Calculated properties

## cadmium dolomite (MgCdC2O6)
MACE-MPA-0 (machine-learned potential) results
average volume per atom: 10.7 Å^3/atom
measured: volume 10.30 Å³/atom (diffraction)

## SnZnO2 (R3m, No. 160)
r²SCAN results
mass density: 6.018 g/cm^3
mean NN distance: 2.062 Å
unit-cell edge length a: 3.271 Å
cell length c: 38.62 Å
avg. NN distance at the Sn site (4 neighbors): 2.345 Å

## BaPdNiAs2 (I-4m2, No. 119), under biaxial strain of +1% in the (110) plane
rSCAN results
N(E) within ~0.2 eV of EF: 0.662 states/eV per atom

## FeNbS4 (P-6m2, No. 187), FM
r2SCAN+rVV10 results
total magnetic moment per atom: 0.30 μ_B/atom

## HfSn2SiO8 (P3m1, No. 156)
PBEsol results
hole effective mass (harmonic mean over directions): 3.277 m₀

## Pb2HfTiO6 (P4/mmm, No. 123)
PBE results
remark: doubtful
electron effective mass: 0.75 m₀

## L12 FeNi3 (Pm-3m, No. 221)
PBEsol results
mass density: 9.079 g/cm^3
mean NN distance: 2.466 Å
unit-cell edge length a: 3.488 Å
avg. NN distance at the Fe site (12 neighbors): 2.466 Å
measured: a = 3.555 Å (L1_2)

## trizinc diarsenide (Ia-3, No. 206), under biaxial strain of -2% in the (001) plane
PET-OMat-S (machine-learned potential) results
average volume per atom: 20.8 Å^3/atom
measured: unstrained Zn3As2 (Pn-3m): volume 19.61 Å³/atom (diffraction)

## GdYO2 (R3m, No. 160), under biaxial strain of +2% in the (0001) plane
PBE results
average Fermi velocity: 1.620 10⁵ m/s
highest spin moment of any atom: 6.897 μ_B
total energy per atom referenced to zero strain: 7.371 meV/atom
average in-plane stress (tensile positive): 3.587 GPa

## Ga3Al4As7 (R3m), R3m order with 29% unlike pairs
r2SCAN+rVV10 results
remark: doubtful: it includes the strain energy of another functional's geometry
E_f: -0.52 eV/atom

## Cd2BeS2Se (Imm2)
TASK results
electron effective mass: 0.24 m₀

## 51R-carborundum, -0.75% strain applied along the [0001] axis
PBEsol results
calculated direct band gap: 2.993 eV
measured: unstrained SiC (3C, F-43m): smallest direct gap 6.0 eV (298 K)

## InAl3Sb4 (Amm2, No. 38), +2% strain along [001], no Poisson relaxation
PET-OMAD-S (machine-learned potential) results
total energy per atom referenced to zero strain: 2.689 meV/atom
uniaxial stress σ (positive in tension): 1.382 GPa

## MgLaLuO4 (I4mm)
PBEsol results
remark: doubtful
hole effective mass (harmonic mean over directions): 2.126 m₀

## YMgGe (Cmcm, No. 63)
MACE-MPA-0 (machine-learned potential) results
average volume per atom: 22.5 Å^3/atom

## RbAu4In2 (I4/mcm, No. 140)
r²SCAN results
N(E) within ~0.4 eV of EF: 0.343 states/eV per atom

## Au2CuSn3 (P6_3/mmc, No. 194), -2.25% equibiaxial strain in (0001), other strain components zero
PBEsol results
calculated VBM–CBM gap: 0.00 eV

## PbGe2 (P-3m1, No. 164), using the SnGe2 cell parameters
LDA results
calculated VBM–CBM gap: 0.00 eV

## PbFCl-type BaFCl, under biaxial strain of +0.8% in the (001) plane
PET-OMat-S (machine-learned potential) results
total energy per atom referenced to zero strain: 0.534 meV/atom
average in-plane stress (tensile positive): 0.426 GPa

## TaNbCN (P3m1, No. 156), -0.75% strain applied along the [0001] axis
PBEsol results
average volume per atom: 13.3 Å^3/atom

## IrCoAl4 (Cmmm, No. 65)
PBE results
calculated VBM–CBM gap: 0.00 eV

## Mn2Bi3Sb3O14 (R-3m)
r²SCAN results
total magnetic moment per atom: 0.00 μ_B/atom

## Fe5CoSe6 (P-3m1)
PBEsol results
remark: doubtful: it includes the strain energy of another functional's geometry
E_f: -0.12 eV/atom

## GeSi4 (Imma, No. 74)
r²SCAN results
calculated VBM–CBM gap: 0.69 eV
measured: Si0.8Ge0.2 (alloy, amorphous): optical gap 1.62 eV (film, hydrogenated (a-Si1-xGex:H), glow discharge)